We ran HISS on TiNb2VN4 (Pmm2) and found that its calculated band gap is 0.00 eV.
Experiment gives Cu2MgSnS4 (I-42m) a band gap of 1.6 eV. We ran HSE on copper magnesium tin sulfide (I4̄2m) and found that its calculated band gap is 1.52 eV.
When ordered AlP₀.₄As₀.₄Sb₀.₂ (Imm2) (P = 4 GPa) is calculated with M06-2X, the calculated band gap is 3.60 eV.
When Sr₃Al₂As₄ (C2/c) ((100)-plane biaxial strain: +0.75%) is calculated with r2SCAN+D3(BJ), the calculated band gap is 1.57 eV.
We ran HSE on IrAsTe (Pmn2₁) ((100)-plane biaxial strain: +1%) and found that its calculated band gap is 0.58 eV.
We ran HSE on MgLaNi2P2 (P-3m1) (-1.5% biaxial strain in the (11-20) plane, other dimensions held) and found that its calculated band gap is 0.00 eV.
When Au₄AgIn (C2/m) (uniaxial strain ε = -0.8% along [001]) is calculated with HSE, the calculated band gap is 0.00 eV.
When CdSnSiO₅ (C2/c) is calculated with HSEsol, the calculated band gap is 4.07 eV.
When CuAgGa₂S₂Se₂ (P1) is calculated with DFT-LDA, the calculated band gap is 0.35 eV.
When La₂PdSi (Amm2) (lattice fixed to that of La₂CuSi) is calculated with GGA-PBEsol, the calculated band gap is 0.00 eV.
We ran HSE on TiMo₃Si₂C₆ (P3m1) (uniaxial strain ε = +1.5% along [0001]) and found that its calculated band gap is 0.00 eV.
When rhombohedral barium bismuthate (R3̄) is calculated with M06-SX, the calculated band gap is 1.38 eV.
When Cd3SnTe4 (I-42m) is calculated with rVV10, the calculated band gap is 0.53 eV.
Experimentally, unstrained Cu2GeS3 (Cc) has a band gap of 1.59 eV (exciton photoluminescence). We ran HSE on copper germanium sulfide (Imm2) (uniaxial strain ε = +1.2% along [001]) (remark: doubtful) and found that its calculated band gap is 0.77 eV.
We ran HISS on Ba₃SnN (Pm3̄m) and found that its calculated band gap is 0.00 eV.
When VW₂CN₂ (C2) (P = 15 GPa) is calculated with HSE, the calculated band gap is 0.00 eV.